r2SCAN+D3(BJ)-ATM run on scheelite-type SrMoO4 in I41/a finished: volume = 14.5 Å3/atom [measured: volume 14.59 Å³/atom (diffraction)]
r²SCAN run on Föppl-structure dilithium peroxide, +2% (11-20) biaxial strain finished: elastic strain energy = 3.475 meV per atom, average in-plane normal stress (+ tensile, − compressive) = 3.342 GPa
PBEsol run on TaNbWMo in P4mm (remark: without LO-TO splitting) finished: maximum zone-center phonon frequency (no LO-TO splitting) = 261 cm^-1
PBEsol run on Pb2H2O2ClBr in P3m1 (remark: without LO-TO splitting) finished: maximum zone-center phonon frequency (no LO-TO splitting) = 3579 cm^-1
HSE06 run on Cd2SeTe in R3m, -1% [0001] uniaxial strain finished: computed direct band gap = 1.073 eV
r²SCAN run on In2Al in I4/mcm finished: wavenumber of the lowest-lying optical phonon at the Brillouin zone centre (negative if imaginary) = 51.54 cm^-1
HSE06 run on YTaN2 in P63/mmc finished: volume = 11.9 Å3/atom
r2SCAN+D3(BJ) run on Sn2TiSe4Te2 in C2/m, at a pressure of 1.5 GPa (remark: without LO-TO splitting) finished: maximum zone-center phonon frequency (no LO-TO splitting) = 259 cm^-1
PBEsol run on CdInGaSe2Te2 in C2, at 1 GPa (remark: doubtful) finished: static dielectric constant ε0 = 12.4
LDA run on GaBP2 in P-4m2, -0.8% uniaxial strain along [100] (remark: doubtful: the gap is so narrow that the bands may be crossed or inverted) finished: computed band gap Eg = 0.02 eV
LDA run on TiSnTe4 in I-4 (remark: doubtful: it includes the strain energy of another functional's geometry) finished: enthalpy of formation = -0.13 eV/atom
PET-MAD-S 1.6 (machine-learned potential) run on SrAu2ZnSn in I-4m2 (remark: without LO-TO splitting) finished: maximum zone-center phonon frequency (no LO-TO splitting) = 154 cm^-1
r2SCAN+D3(BJ) run on Sb6S3Se2Te4 in Cm finished: enthalpy of formation = -0.21 eV/atom
SCAN+rVV10 run on CuPt-ordered InAlP2 in R3m, -3% biaxial strain in the (0001) plane finished: volume = 21.7 Å3/atom
PET-OMat-S (machine-learned potential) run on LiK2AgO2 in I4/mmm finished: wavenumber of the lowest-lying optical phonon at the Brillouin zone centre (negative if imaginary) = 61.36 cm^-1
rMS-RPBEl run on MoVSe4 in P-6m2, lattice parameters set to MoVS4 values finished: magnetic moment = 0.15 Bohr magnetons per atom
GW (G0W0 from PBEsol) run on B2 rhodium aluminide finished: density of electronic states g(E) within roughly 0.2 eV on either side of the Fermi level = 0.228 states/eV per atom, average Fermi velocity = 5.802 10⁵ m/s
r²SCAN run on NbCuNi6 in Cmmm, -2% (001) biaxial strain finished: volume = 11.2 Å3/atom
revPBE0 run on SnPbS4 in P3m1, 1 + 1 superlattice finished: computed band gap Eg = 1.94 eV
HSE06 run on YPd2Al in P63/mmc, at a pressure of 3 GPa finished: computed band gap Eg = 0.00 eV
LDA run on Zn4SSe2Te in Pmm2, +3.6% [100]/[010] shear strain finished: elastic strain energy = 1.773 meV per atom, stress in shear = 0.716 GPa
r²SCAN run on Sn2Bi2STe4 in R3m (remark: doubtful) finished: average electron effective mass = 0.22 mₑ
MS0 run on Pb3Hf2ZrO9 in P3m1 (remark: doubtful: it includes the strain energy of another functional's geometry) finished: enthalpy of formation = -2.66 eV/atom
PET-OMAD-S (machine-learned potential) run on fcc platinum, -0.5% (110) biaxial strain finished: volume = 15.0 Å3/atom [measured: unstrained Pt (Fm-3m): volume 15.08 Å³/atom (diffraction)]
r²SCAN run on beta-elemental tin in I41/amd, +1.6% (100) biaxial strain (remark: without LO-TO splitting) finished: maximum zone-center phonon frequency (no LO-TO splitting) = 126 cm^-1 [measured: Sn (β-Sn, I41/amd): highest zone-centre phonon 126.6 cm⁻¹ (Γ5 mode, zero-pressure value of fit to pressure data, Raman spectroscopy)]
HISS+SOC run on SnPt2S2TeSe3 in Cm finished: computed band gap Eg = 0.90 eV
GAM run on YAl in Pm-3m finished: volume = 22.2 Å3/atom
HSE06 run on CsKAgSb in Ama2 finished: largest normal-mode wavenumber at the simulation cell's Brillouin-zone center = 184.7 cm^-1, ΔE_mix vs. Cmcm K2AgSb and Cmcm Cs2AgSb = 20.60 meV per atom
M06-SX run on GaAl2N3 in P63mc, at 8 GPa finished: computed band gap Eg = 5.32 eV [measured: GaAl2N3 (alloy, P63mc): band gap 4.87 eV (film, optical transmittance and reflectance)]
HSE06 run on GaAl3N2Sb2 in P3m1 (remark: without LO-TO splitting) finished: maximum zone-center phonon frequency (no LO-TO splitting) = 739 cm^-1
PBEsol run on niobium gallium carbide MAX phase, +2.4% (11-20) biaxial strain (remark: without LO-TO splitting) finished: maximum zone-center phonon frequency (no LO-TO splitting) = 658 cm^-1
PET-OMAD-S (machine-learned potential) run on In2Al5As6Bi in R3m finished: elastic stiffness constant C44 = 23.11 GPa, Poisson's ratio (Voigt–Reuss–Hill average) = 0.307, polycrystalline longitudinal sound velocity = 4.399 km/s, transverse sound velocity vt of the polycrystalline aggregate = 2.324 km/s, elastic Debye temperature θD = 263.4 K